Compound	Space group	Case	Method	Result	measured
C8H7BrO2	P-1	at 6 GPa	r2SCAN+D3(BJ)	lattice constant a 6.697 Å; lattice constant b 6.848 Å; lattice constant c 7.345 Å; density 2.394 g/cm³; mean distance to the nearest neighbour 1.181 Å; shortest distance from C to its first shell of neighbours 1.075 Å	C8H7BrO2 (P-1): a = 7.11, b = 7.747, c = 7.835 Å (single crystal, 173 K, single-crystal X-ray diffraction, on the paper's own axes)
Zr12AlGaO2	R-3	biaxially strained by +1.5% in the (0001) plane	SevenNet-l3i5 (machine-learned potential)	volume 20.4 Å³ per atom	-